Calculated properties

formula, space group, system, theory, theoretical band gap [eV], measured
germanane (GeH), #164, constrained to the SiH lattice, GW (G0W0@PBE), 2.53, -
hexagonal CdS, #194, -, DFT-LDA, 0.43, CdS (P63mc): band gap = 2.4 eV (295 K)
monoclinic GeSiN2O, #8, "-1.5% [100] uniaxial strain, lateral dimensions fixed", HSE06@PBE, 5.00, -
orthorhombic ordered Sn2.25Si0.75O4, #21, ε_biax = -3% in the (001) plane, r2SCAN+rVV10, 0.94, -
monoclinic ordered Ge0.25Si0.75O2, #12, -, GW (G0W0@PBE), 6.59, -
monoclinic PdCrOSe, #6, "ε_[001] = -0.8%, uniaxial", WC, 0.00, -
orthorhombic MnNd2O4, #69, -, HSE06 hybrid DFT, 0.00, -
Rb2TaNbO6, Fm-3m, at 2.5 GPa, DFT-LDA, 1.72, -
LiBaGaP2, I-4m2, "+2% uniaxial strain along [001], other dimensions held", HSE06@PBE, 1.26, -
trigonal GaAlSbBi, #156, ε_biax = +0.75% in the (0001) plane, HSE06 hybrid DFT, 0.00, -
trigonal AlIn5Pd3, #156, -, DFT (PBEsol), 0.00, -
Cd3ZnSe4, P3m1, -, HSE06 hybrid DFT, 1.71, -
tetragonal Ga2InN3, #119, "ε_[001] = -1%, uniaxial", GW (G0W0@PBE), 1.49, -
tetragonal ZnBeSe2, #122, -, TASK, 4.03, -
tetragonal ordered Sc0.5In0.5N, #123, "ε_[110] = +1%, uniaxial", GW (G0W0@PBE), 0.89, -
cubic ordered In0.5Al0.5, #221, constrained to the InSn lattice, DFT (PBE), 0.00, -
AlF3, Pm-3m, -, GW (G0W0@LDA), 12.48, AlF3 (R-3c): band gap = 11.0 eV (approximate value)
monoclinic Al4As2NSb, #6, -, DFT (PBE), 0.00, -
Ga2PAs, P3m1, +1.5% biaxial strain in the (0001) plane, GLLB-SC, 1.30, "unstrained Ga2PAs (alloy, F-43m): band gap = 2.0 eV (300 K)"
cubic ordered Sc0.25Al0.75N, #221, "ε_[110] = +3%, uniaxial", GW (G0W0@PBE), 3.28, -
C15 Zn2Mg, #227, ε_biax = -2% in the (001) plane, DFT (PBE), 0.00, "unstrained Zn2Mg (P63/mmc): band gap = 0 eV (metallic, no gap)"
orthorhombic Hf2SnBaO6, #38, "ε_[100] = +0.5%, uniaxial", DFT (PBEsol), 3.38, -
trigonal Cu2Li, #164, constrained to the LiAg2 lattice, PBE+D3(BJ), 0.00, -
tetragonal Al6Co2Rh, #123, under 4 GPa pressure, r2SCAN meta-GGA, 0.00, -